Formula, Symmetry, Case, Theory, Remark, ω_max(Γ) [cm-1], experiment
Al3In4NP6, "R3m, no. 160", on the lattice of Ga4Al3NP6, r2SCAN meta-GGA, without LO-TO splitting, 614, -
SC16 GaAs, -, +0.75% biaxial strain in the (111) plane, CHGNet 0.3.0+D3(BJ) (machine-learned potential), without LO-TO splitting, 188, unstrained GaAs (F-43m): highest zone-centre phonon = 267.5 cm⁻¹ (zone-centre TO phonon)
Pt5V, "Cmmm, no. 65", -, r2SCAN meta-GGA, without LO-TO splitting, 220, -
Ni3MnS4, "P-43m, no. 215", -1.5% biaxial strain in the (110) plane, GGA-PBEsol, without LO-TO splitting, 445, -
V2Ba2O7, "C2/m, no. 12", -, PET-MAD-S 1.6+D3(BJ) (machine-learned potential), without LO-TO splitting, 898, -
BaPdZnIn, R3m, -, GGA-PBEsol, without LO-TO splitting, 185, -
GaIn3P2Sb2, "C2, no. 5", +3% biaxial strain in the (100) plane, MACE-MPA-0 (machine-learned potential), without LO-TO splitting, 305, -
Cu2GeTe3, "Imm2, no. 44", -2.25% uniaxial strain along [001], GGA-PBEsol, without LO-TO splitting, 218, -
AlFe2Mn, "Fm-3m, no. 225", on the lattice of MnFe2Ga, PET-OMat-S (machine-learned potential), without LO-TO splitting, 366, -
CuLuO2, "P63/mmc, no. 194", "-1.5% biaxial strain in the (10-10) plane, other dimensions held", r2SCAN meta-GGA, without LO-TO splitting, 782, -
NbRu2Mo3, Amm2, -, GGA-PBEsol, without LO-TO splitting, 252, -
InMg2PN4, "Pmn21, no. 31", -, MACE-MPA-0 (machine-learned potential), without LO-TO splitting, 828, -
B4P3N, "Imm2, no. 44", +1% biaxial strain in the (010) plane, rVV10, without LO-TO splitting, 1078, -
AgTi, "Pmma, no. 51", -2.4% biaxial strain in the (010) plane, PET-OMat-S (machine-learned potential), without LO-TO splitting, 219, -
VTiC, "P21/m, no. 11", -, PET-OMat-S (machine-learned potential), without LO-TO splitting, 679, -
BaSrNb2O6, Fm-3m, at 7.5 GPa, r2SCAN meta-GGA, without LO-TO splitting, 773, -
GaSrBS4, "P4/nbm, no. 125", -, HSE06 hybrid DFT, without LO-TO splitting, 667, -
Au2Nb, "I4/mmm, no. 139", -, HSE06 hybrid DFT, without LO-TO splitting, 192, -
HfZr2C2, R-3m, -, GGA-PBEsol, without LO-TO splitting, 599, -
Al4CO4, Cmc21, -, r2SCAN+D3(BJ)-ATM, without LO-TO splitting, 925, -
InIrZrMg, "F-43m, no. 216", -, GGA-PBEsol, without LO-TO splitting, 294, -
PbInNb, "Cmcm, no. 63", -, PET-OMAD-S (machine-learned potential), without LO-TO splitting, 184, -
Bi2O3, Fdd2, -, r2SCAN meta-GGA, doubtful: it relaxed to a cell whose proportions differ from the given one's by over 8%; without LO-TO splitting, 689, -
Li2GeSe3, "Imm2, no. 44", -, r2SCAN meta-GGA, without LO-TO splitting, 363, -
RuV2Ti, "F-43m, no. 216", -, r2SCAN meta-GGA, without LO-TO splitting, 285, -
FeZr2, "Cmcm, no. 63", -, EAM (force field), without LO-TO splitting, 270, -
SnLa4Se3, "I4/mmm, no. 139", +1.6% uniaxial strain along [100], r2SCAN meta-GGA, without LO-TO splitting, 173, -
Sb4SSe3Te2, R3m, -, rVV10, without LO-TO splitting, 212, -
Ru3Mo, "P63/mmc, no. 194", -, GGA-PBEsol, without LO-TO splitting, 239, -
AlOsMn, "P4/nmm, no. 129", +2% uniaxial strain along [100], HSE06 hybrid DFT, without LO-TO splitting, 399, -
Pb4SeTe3, P4/mmm, -, SevenNet-0 (machine-learned potential), without LO-TO splitting, 110, -
Cu3Au, "Pmmm, no. 47", -, EAM (force field), without LO-TO splitting, 233, -